Computed values

orthorhombic CuKSe₃Zr [Cmcm] by r²SCAN → volume 24 Å³/atom
β-lithium gallate by r2SCAN+rVV10 → volume 11 Å³/atom; vs observed: volume 10.75 Å³/atom (diffraction)
Mg3BiSb [P3m1] by r²SCAN → volume 27 Å³/atom
trigonal BGaS₂ [P3m1] by rev-vdW-DF2 → volume 17 Å³/atom
orthorhombic F₅OTc [Pna2₁] by r2SCAN+rVV10 → volume 13 Å³/atom
tetragonal tantalum dioxyfluoride [P4/mmm] by r2SCAN+rVV10 → volume 15 Å³/atom
orthorhombic GeI₄K₂ [Pba2] by GGA-PBE → volume 45 Å³/atom
rhombohedral Al₂Mo₃Ti₃ [R32] by r2SCAN+rVV10 → volume 16 Å³/atom
HfNi4As2 [P42/mnm] by r2SCAN+rVV10 → volume 13 Å³/atom
rhombohedral BiCl₆Cs₂K [R-3] by r2SCAN+rVV10 → volume 35 Å³/atom
monoclinic silver titanate [C2/m] by r²SCAN → volume 13 Å³/atom; vs observed: Ag2TiO3 (C2/c): volume 13.18 Å³/atom (diffraction)
Cr2CoP3 [P63/mmc] by r²SCAN → volume 12 Å³/atom
cubic Al₇Ni₃ [Im-3m] by r²SCAN → volume 14 Å³/atom
La2N [R-3m] by r²SCAN → volume 27 Å³/atom
cubic CuH₃Na [Pm-3m] by GGA-PBE → volume 9 Å³/atom
rhombohedral KSe₂Y [R-3m] by r2SCAN+rVV10 → volume 29 Å³/atom
tetragonal F₂GaH [P4/nmm] by HSE06+D3 → volume 15 Å³/atom
PdSbI [P213] by r²SCAN → volume 26 Å³/atom
cubic F₆Na₂Ni [Fm-3m] by r2SCAN+U → volume 12 Å³/atom
ZrNb2 [Fd-3m] by r²SCAN → volume 20 Å³/atom
NaSnCl3 [R-3] by r²SCAN → volume 29 Å³/atom
ZnGeSbP [Pna21] by r2SCAN+rVV10 → volume 24 Å³/atom
PtIrSe4 [P2/m] by optB86b-vdW → volume 20 Å³/atom
rhombohedral Al₂Li₂Mg [R-3m] by GGA-PBEsol → volume 17 Å³/atom
RhPdZn2 [Fm-3m] by r²SCAN → volume 14 Å³/atom
monoclinic Cl₇NbSn [Cm] by r2SCAN+rVV10 → volume 28 Å³/atom
rhombohedral HI₂La [R3m] by r2SCAN+rVV10 → volume 30 Å³/atom
gamma-barium metaphosphate by r2SCAN+rVV10 → volume 14 Å³/atom; vs observed: volume 13.94 Å³/atom (diffraction)
monoclinic CuTe₆Th₂ [Pm] by LDA → volume 30 Å³/atom
PdIn [P6/mmm] by r²SCAN → volume 20 Å³/atom
orthorhombic Ho₂O₆TiZn [Pmc2₁] by r²SCAN → volume 13 Å³/atom
ZrBe2Ge2 [P-3m1] by r²SCAN → volume 16 Å³/atom